First-principles data

Within r2SCAN, rhombohedral CaB2SiO6 in #148 ((11-20) in-plane biaxial strain of -1%) is found to have a cell volume per atom of 9.3 Å³ per atom. Within HSE06, Sc6NiPd2Zn3 in Cmmm is found to have an E_f of -0.64 eV per atom. trigonal sodium scandium manganese chloride (NaScMnCl6) in #149 was studied in MACE-MPA-0 (machine-learned potential) (remark: doubtful: it relaxed to a cell whose proportions differ from the given one's by over 8%), where its cell volume per atom equals 27.7 Å³ per atom. orthorhombic dicalcium germanate in #55 was studied in HSE06+BSE, where its 589 nm refractive index with excitonic contributions included equals 1.977. Within BEEF-vdW, orthorhombic HRhS2 in #31 ((010) in-plane biaxial strain of -1%) is found to have a calculated E_gap of 0.43 eV. rhombohedral cadmium mercury zinc telluride (Cd2HgZnTe4) in #160 was studied in HSE06, where its calculated E_gap equals 1.03 eV. Within PET-OMat-S (machine-learned potential), trigonal cesium rhodium selenide (CsRhSe2) in #164 is found to have a lowest zone-centre optic mode frequency (negative when imaginary) of 50.25 cm⁻¹, an isotropic average of the lattice thermal conductivity tensor at room temperature of 4.317 W/mK, a κL (⊥ c, 300 K) of 5.562 W/mK, a lattice thermal conductivity κL along c at room temperature of 1.827 W/mK and a mean κ_lat of the monoisotopic crystal at room temperature of 4.386 W/mK. In experiments on WMoS4 (alloy, P63/mmc), the band gap is 1.4 eV (photoluminescence at ambient conditions). Within HSE06+D3(BJ), monoclinic tungsten molybdenum sulfide (WMoS4) in #8 is found to have a calculated E_gap of 1.27 eV.